We ran r²SCAN+rVV10 on orthorhombic tridymite (silica) (space group C222₁) (-0.5% (001) biaxial strain) and found that its V/N is 14.1 Å³ per atom. Experimentally, unstrained SiO2 (C2221) has a volume of 15.08 Å³/atom (diffraction).

When AsBr₂FSr₃ (space group P4/mmm) is calculated with DFT-PBEsol, the incompressibility is 34 GPa.

We ran PET-OMat-S (machine-learned potential) on Al₃AsP₂ (space group I4̄m2) ((001) in-plane biaxial strain of +1.5%, no out-of-plane cell relaxation) and found that its E_strained − E_unstrained is 5.144 meV per atom and its average in-plane stress (tensile positive) is 2.447 GPa.

We ran DFT (LDA) on S₂Se₄Sn₃ (space group P3̄m1) and found that its V/N is 23.8 Å³ per atom.

When AgCoSe2 (space group C2/m) is calculated with DFT-PBEsol, the theoretical E_g is 0.00 eV.

We ran vdW-DF on Hf3TaN (space group Pm-3m) and found that its DOS within ~0.2 eV of E_F is 0.593 states/eV per atom.

When AlCd₂ (space group Cmmm) is calculated with DFT-HSE06 (remark: without LO-TO splitting), the highest Γ-point phonon frequency is 187 cm⁻¹.

When potassium hexafluorobismuthate (space group P312) is calculated with DFT-HSE06, the theoretical lowest direct bandgap is 5.864 eV.